Computed values

## Hf2Ti2CN3 [R-3m]
DFT-PBE results
remark: doubtful: it includes the strain energy of another functional's geometry
formation energy: -1.62 eV per atom

## Ni
WC results
density of electronic states g(E) within roughly 0.2 eV on either side of the Fermi level: 1.614 states/eV per atom
avg. Fermi velocity v_F: 2.904 10⁵ m/s
DOS spin polarization near E_F: -78.56 %
largest local spin magnetic moment μ_spin: 0.645 μ_B
lab value: ordered moment 0.62 μB (for Ni, neutron scattering)

## (11-20)-oriented Ca₂N surface [R-3m, no. 166], 5.3 Å film
DFT-PBEsol results
work function Φ: 2.43 eV
lab value: Ca2N (R-3m): work function 2.6 eV (photoemission)

## (100)-oriented MnTaSi₄ surface [C2/m, no. 12], 7.8 Å film
DFT-PBE results
work function Φ: 4.54 eV

## (11-20)-oriented SnHgN₂ surface [P3m1, no. 156], 7.1 Å film
DFT (LDA) results
remark: doubtful: it includes the strain energy of another functional's geometry
surface energy γ: 0.97 J m-2

## (001)-oriented K2NiF4-type SnBa₂O₄ surface, 13.2 Å film
DFT (LDA) results
mean nearest-neighbor separation: 2.228 angstrom
slab thickness between the outermost nuclei: 10.62 angstrom
separation of the closest pair of atoms: 2.022 angstrom

## portlandite CaH₂O₂, 2D sheet, 1 layer
HSE06@PBE results
computed bandgap energy: 5.38 eV

## (001)-oriented orthorhombic PtSi surface, 5.9 Å film
DFT-PBE results
remark: doubtful: it includes the strain energy of another functional's geometry
surface energy γ: 1.58 J m-2

## ordered InP₀.₄As₀.₂Sb₀.₄ [Cm, no. 8], neutral antisite Sb on the In sublattice (SbIn) (next to 3 P and 1 Sb), 30-atom cell, from the pure elements
DFT-PBEsol results
defect formation enthalpy ΔH_f: 1.52 eV

## Ti2Ni2SnSi [Pmn21]
DFT-PBEsol results
V/N: 14.5 Å³ per atom

## β-Si₃N₄ [P6₃/m, no. 176], C dopant on a N site (CN) (site 2 of 2), 12.5% C
revTPSS results
net spin magnetisation per cell: 1 μ_B
largest local spin magnetic moment μ_spin: 0.348 μ_B

## (001)-oriented orthorhombic perovskite ZnNaF₃ surface, 5.4 Å film
HSE06@PBE results
ionization potential (IP): 9.14 eV

## GaIn₂ScO₆ [P-6m2, no. 187]
DFT-PBE results
isotropic shear modulus μ (Hill approximation): 63.93 GPa
isotropic Young's modulus in the Voigt–Reuss–Hill (VRH) scheme: 169.0 GPa
elastic stiffness coefficient c11: 247.2 GPa
elastic stiffness coefficient c12: 144.2 GPa
elastic stiffness coefficient c13: 101.1 GPa

## Al₃PAs₂ [P3m1, no. 156], neutral vacancy on the Al sublattice (VAl) (next to 4 As), 24-atom cell, from the pure elements
DFT-r2SCAN results
remark: doubtful
defect formation enthalpy ΔH_f: 4.44 eV

## HfGe₅N₄O₆ [Cm, no. 8]
DFT-PBE results
remark: doubtful: it includes the strain energy of another functional's geometry
alloy formation enthalpy from the Cmcm parent compounds Hf₃N₂O₃ and Ge₃N₂O₃: 56.87 meV/atom

## TaYO₄ [P2₁, no. 4]
MACE-MPA-0 (machine-learned potential) results
isotropic shear modulus μ (Hill approximation): 76.64 GPa
isotropic Young's modulus in the Voigt–Reuss–Hill (VRH) scheme: 197.8 GPa
lab value: TaYO4 (P2/c): Young's modulus 182 GPa (film, nanoindentation)